| Compound | Symmetry | Case | Functional | Remark | Result | expt. |
|---|---|---|---|---|---|---|
| NbCuO3 | C2/m | +2% (001) biaxial strain, out-of-plane dimension fixed | GW (G0W0@r²SCAN) | - | theoretical direct gap Eg,dir 2.335 eV | unstrained NbCuO3 (C2/m): smallest direct gap = 2.09 eV (powder, diffuse reflectance) |
| CuTi2As4 | P-4m2 | - | MACE-MPA-0 (machine-learned potential) | - | formation energy from the elements -0.49 eV/atom | - |
| GaMoB4 | P6/mmm | - | r²SCAN | - | cell volume per atom 9.5 Å³/atom | - |
| GaCu2Rh | P4/mmm | +2% [110] uniaxial strain | PBEsol | - | D(E) averaged from about 0.2 eV below to about 0.2 eV above EF 0.242 states/eV per atom; average vF 6.371 10⁵ m/s; ΔE vs. the undeformed cell 3.798 meV per atom; longitudinal stress in uniaxial tension (+) or compression (−) 4.630 GPa | - |
| Ga2Co2Ge | P-3m1 | - | SevenNet-0 (machine-learned potential) | - | elastic stiffness coefficient c44 34.25 GPa; ν (Hill average) 0.376; longitudinal sound velocity vl (polycrystalline) 4.811 km s⁻¹; transverse wave speed cT in a polycrystalline solid 2.142 km s⁻¹; Debye temperature (elastic) 300.7 K | - |
| Ba3SiS4O | R3m | - | MACE-MPA-0 (machine-learned potential) | - | elastic stiffness coefficient c44 6.58 GPa; ν (Hill average) 0.376; longitudinal sound velocity vl (polycrystalline) 3.921 km s⁻¹; transverse wave speed cT in a polycrystalline solid 1.746 km s⁻¹; Debye temperature (elastic) 192.2 K | - |
| MoSi | Pm-3m | - | PET-OMat-S (machine-learned potential) | - | cell volume per atom 14.1 Å³/atom | - |
| BN | P-6m2 | -1.5% [1-100] uniaxial strain | LDA | - | theoretical energy gap 4.19 eV | unstrained BN (P-6m2): optical gap = 6.04 eV (deep-UV cryogenic micro-photoluminescence of the exciton) |
| Pb5Si3 | Amm2 | - | r²SCAN | - | formation energy from the elements 0.34 eV/atom | - |
| Ag2SrBaPAs | Imm2 | - | PBEsol | - | formation energy from the elements -0.78 eV/atom | - |
| BaSrIn2 | P4/mmm | - | rSCAN | - | theoretical energy gap 0.00 eV | - |
| Cd2SiTe4 | I-42m | - | r²SCAN | - | harmonic mean of the directional hole effective masses 0.520 m_0 | - |
| SnCdPb2Te4 | P4mm | (110) biaxial strain, ε = -1.6% | PET-OMAD-S (machine-learned potential) | - | cell volume per atom 30.3 Å³/atom | - |
| SrSn2Te3 | P-3m1 | - | PBEsol | - | harmonic mean of the directional hole effective masses 0.166 m_0; G_VRH 24.99 GPa; VRH-averaged elastic modulus E 62.68 GPa; elastic stiffness coefficient c11 73.11 GPa; elastic stiffness coefficient c12 18.95 GPa | - |
| Zn3CdS3Se | R3m | shear strain of +4.5% between the [0001] and [11-20] directions | B3PW91 | - | theoretical energy gap 2.62 eV | - |
| LaAg2As2 | P-3m1 | at the lattice parameters of Mg2LaAs2 | HSE06 | - | theoretical energy gap 0.00 eV | - |
| Zn2Pt3La | P6/mmm | - | HSE06 | - | cell volume per atom 18.1 Å³/atom | - |
| Cu2InGaSe2O2 | Fmm2 | - | PBEsol | - | lowest zone-centre optic mode frequency (negative when imaginary) -36.79 cm-1 | - |
| Al5As3O3 | Pmm2 | - | PBEsol | - | compression modulus 75 GPa | - |
| Ta3Mo5 | Amm2 | - | PBEsol | - | lowest zone-centre optic mode frequency (negative when imaginary) 121.1 cm-1; λe-ph 0.269; mean free path le of conduction electrons at 300 K 15.53 nm | - |
| PbSe2 | Fd-3m | - | PET-OMat-S (machine-learned potential) | - | cell volume per atom 30.0 Å³/atom | - |
| ordered Si0.5Ge0.5O2 | Pnc2 | - | HSE06 | doubtful: it includes the strain energy of another functional's geometry | mixing enthalpy with respect to Pbcn GeO2 and Pbcn SiO2 21.08 meV per atom | - |
| Au3Nb2 | Fmmm | - | PET-OMAD-S (machine-learned potential) | - | cell volume per atom 16.9 Å³/atom | - |
| Sn2S3Te | P-3m1 | +0.5% biaxial strain in the (0001) plane | SevenNet-0+D3(BJ) (machine-learned potential) | - | lowest zone-centre optic mode frequency (negative when imaginary) 47.46 cm-1 | - |
| KVOBr3Cl | P1 | - | r²SCAN | doubtful | average electronic part of the relative permittivity 4.573; n_avg (long-wavelength limit, mean over directions) 2.139 | - |
| ZrY2N3 | C2/m | - | HSEsol | - | D(E) averaged from about 0.4 eV below to about 0.4 eV above EF 0.160 states/eV per atom | - |
| HfSnGe2O8 | Cmmm | - | OFR2 | doubtful: it includes the strain energy of another functional's geometry | formation energy from the elements -2.14 eV/atom | - |
| In3B2As5 | Imm2 | - | r²SCAN | - | cell volume per atom 21.7 Å³/atom | - |
| CrVC | P3m1 | at the lattice parameters of HfCrC | r²SCAN | doubtful: the cells may be in different spin or electronic states, so their differences needn't come from the stated change; without LO-TO splitting | ω_max(Γ) 573 cm-1 | - |
| Rb2AuCuSe2 | C2/m | +1% uniaxial strain along [100] | r²SCAN+D3(BJ) | - | theoretical energy gap 1.67 eV | - |
| CrB-type NbB | Cmcm | - | PET-OMat-S (machine-learned potential) | - | formation energy from the elements -0.76 eV/atom | - |
| Ni2GeO4 | Fd-3m | (001) biaxial strain, ε = -2% | HSE06 | - | maximum local spin moment 1.733 Bohr magnetons; ΔE vs. the undeformed cell 8.516 meV per atom; average of the two in-plane principal stresses (tension taken as positive) -7.049 GPa | unstrained Ni2GeO4 (cubic, Fd-3m): ordered moment = 2.2 μB (for Ni, 4.2 K) |